First-principles data

Co4Ge (I4/m) by HSE06 => volume 12.0 Å³/atom
Zr$_{3}$Mn$_{2}$Pd (No. 123) by BLYP => volume 17.7 Å³/atom
wurtzite BeSe (P63mc), -1.5% biaxial strain in the (11-20) plane by WC => volume 16.6 Å³/atom
HfNb2TaC4 (Pmm2) by PBEsol => volume 11.3 Å³/atom
W$_{2}$PtIr (No. 38) by r2SCAN => volume 15.1 Å³/atom
W2PtNi (Pmm2) by r2SCAN => volume 14.3 Å³/atom
SrCaCl$_{2}$Br$_{2}$ (No. 2) by r2SCAN => volume 30.6 Å³/atom
ScGaAl$_{2}$N$_{4}$ (No. 156), uniaxial [0001] strain of -0.5% by MACE-MPA-0 (machine-learned potential) => volume 11.8 Å³/atom
MgCuZn (Imma) by MACE-MPA-0 (machine-learned potential) => volume 15.4 Å³/atom
Rb$_{4}$AuBr$_{3}$ (No. 65) by BEEF-vdW => volume 45.4 Å³/atom
HP3-SiS$_{2}$, ε$_{biax}$ = -1.6% in the (110) plane by r2SCAN => volume 21.9 Å³/atom; vs expt.: unstrained SiS2 (I-42d): volume = 21.34 Å³/atom (diffraction)
HfO$_{2}$ (No. 137) by r2SCAN => volume 10.9 Å³/atom; vs expt.: HfO2 (P21/c): volume = 11.53 Å³/atom (diffraction)
SrMg$_{2}$Cu (No. 160) by r2SCAN => volume 27.2 Å³/atom
SnSeS (No. 10) by rVV10 => volume 25.3 Å³/atom
Ga3NPSb (P3m1), at 6 GPa by PBEsol => volume 18.2 Å³/atom
HfZr$_{3}$N$_{4}$ (No. 47) by PET-MAD-S 1.6 (machine-learned potential) => volume 12.0 Å³/atom
InGaTe$_{2}$ (No. 8) by PET-OMat-S (machine-learned potential) => volume 32.9 Å³/atom
SrNiCu$_{2}$ (No. 160) by vdW-DF-cx => volume 18.7 Å³/atom
MgZnO$_{2}$ (No. 166), uniaxial [0001] strain of -0.8% by r2SCAN => volume 9.5 Å³/atom
CuSiSO$_{2}$ (No. 26), at a pressure of 4 GPa by rVV10 => volume 13.5 Å³/atom
MgHg$_{4}$SeTe$_{4}$ (No. 44) by GAM => volume 37.1 Å³/atom
Pb2Mg2STe2Se (Amm2) by MS0 => volume 29.0 Å³/atom
hcp Pb (P63/mmc) by PBEsol => volume 29.8 Å³/atom; vs expt.: volume = 29.31 Å³/atom (diffraction)
BeCuP (No. 186) by MS1 => volume 13.6 Å³/atom